DFT results

Mn4Se3S2 in C2/m | r2SCAN meta-GGA | volume 20 Å³/atom
Cs2LiAlAs2 in Ibam | r²SCAN+rVV10 | volume 28 Å³/atom
BiMnCr2O8 in No. 65 | r²SCAN+U | volume 11 Å³/atom
Ba2NiRh in No. 160 | r²SCAN+rVV10 | volume 33 Å³/atom
ordered LaSb0.8P0.2 in No. 139 | r²SCAN+rVV10 | volume 33 Å³/atom
C7H11N3O in No. 11 | r²SCAN+rVV10 | volume 9 Å³/atom; vs measured: volume = 9.08 Å³/atom (123 K, diffraction)
Ti2Ir2In in No. 127 | r2SCAN meta-GGA | volume 17 Å³/atom
SrRhBi2 in No. 71 | r²SCAN+rVV10 | volume 27 Å³/atom
LaSc2S3 in P-3m1 | r2SCAN meta-GGA | volume 20 Å³/atom
V3Mo2Ru in No. 65 | r2SCAN meta-GGA | volume 14 Å³/atom
TiV2Cr2 in No. 63 | r2SCAN meta-GGA | volume 14 Å³/atom
Hf3Ni in No. 63 | r2SCAN meta-GGA | volume 19 Å³/atom
Li2Sc2Au2InAl in No. 115 | r2SCAN meta-GGA | volume 17 Å³/atom
SnSi2Te6 in C2/c | r²SCAN+rVV10 | volume 32 Å³/atom
CuP4 in No. 14 | r2SCAN meta-GGA | volume 17 Å³/atom
MnCoGe in No. 189 | r2SCAN meta-GGA | volume 13 Å³/atom
HfTaFe4 in F-43m | r2SCAN meta-GGA | volume 14 Å³/atom
YCoGa4 in No. 51 | r2SCAN meta-GGA | volume 17 Å³/atom
NiPtBi6 in C2/m | r²SCAN+rVV10 | volume 28 Å³/atom
Ca6AgZn5 in Cmmm | r2SCAN meta-GGA | volume 24 Å³/atom
CdCoPuO6 in No. 163 | r²SCAN+U | volume 12 Å³/atom
Ba4AlSb4 in P42/nmc | r²SCAN+rVV10 | volume 40 Å³/atom
CaPa2Se6 in No. 12 | r²SCAN+rVV10 | volume 33 Å³/atom
TiVMoRh in No. 216 | r2SCAN meta-GGA | volume 14 Å³/atom
Cs8Au5H in No. 82 | r2SCAN meta-GGA | volume 44 Å³/atom
Y3Au in Pnma | r2SCAN meta-GGA | volume 29 Å³/atom
BaMg10Zn2 in No. 69 | r2SCAN meta-GGA | volume 23 Å³/atom
TaNb2Co9 in R-3m | r2SCAN meta-GGA | volume 12 Å³/atom
Sc4AgGa12 in Im-3m | r2SCAN meta-GGA | volume 17 Å³/atom
Bi(SeO3)Cl in No. 19 | r2SCAN meta-GGA | volume 19 Å³/atom; vs measured: Bi(SeO3)Cl (Pna21): volume = 18.27 Å³/atom (diffraction)
Sc3SbP in No. 59 | r2SCAN meta-GGA | volume 22 Å³/atom
Y(NH3)5(BH4)3 in No. 173 | r²SCAN+rVV10 | volume 9 Å³/atom